hafnium monosilicide (P63/mmc), under 4.5 GPa by PBE -> volume 19.4 Å³/atom; vs experiment: HfSi (Pnma) at ambient pressure: volume = 16.97 Å³/atom (diffraction)
IrCoAl2 (P4/mmm), +1.6% uniaxial strain along [100] by CHGNet 0.3.0 (machine-learned potential) -> volume 12.8 Å³/atom
Ag2VSiO5 (P4/nmm) by PBE+U -> volume 13.1 Å³/atom
La2NiO4 (Fmmm) by PBE -> volume 13.6 Å³/atom; vs experiment: La2NiO4 (Cmce): volume = 13.44 Å³/atom (diffraction)
RbWP2F (P4/mmm) by PBE -> volume 20.4 Å³/atom
Ag2ScAlO4 (P-3m1) by PBE -> volume 12.7 Å³/atom
CsHgAs3O6 (R3) by MACE-MPA-0 (machine-learned potential) -> volume 21.5 Å³/atom
TiTaSi2 (P-6m2) by MACE-MPA-0 (machine-learned potential) -> volume 15.5 Å³/atom
Ag3Bi2PS6 (P-3m1) by PET-OMat-S (machine-learned potential) -> volume 21.0 Å³/atom
HfNi2Si2 (I4/mmm), (001)-plane biaxial strain: -2.4% by PET-OMAD-S (machine-learned potential) -> volume 13.0 Å³/atom
GaAl2Sb3 (I-4m2) by PET-OMat-S (machine-learned potential) -> volume 30.2 Å³/atom
CsO3Br (R3m) by PET-OMAD-S (machine-learned potential) -> volume 19.7 Å³/atom
Ge2ScGa3S8 (C222) by SevenNet-0 (machine-learned potential) -> volume 20.4 Å³/atom
In3As2Sb (I-4m2) by PBEsol -> volume 30.1 Å³/atom
GdPd3As2 (C2/m) by PBE+U -> volume 18.3 Å³/atom
IrPtAgAl (P4mm) by SevenNet-l3i5 (machine-learned potential) -> volume 15.5 Å³/atom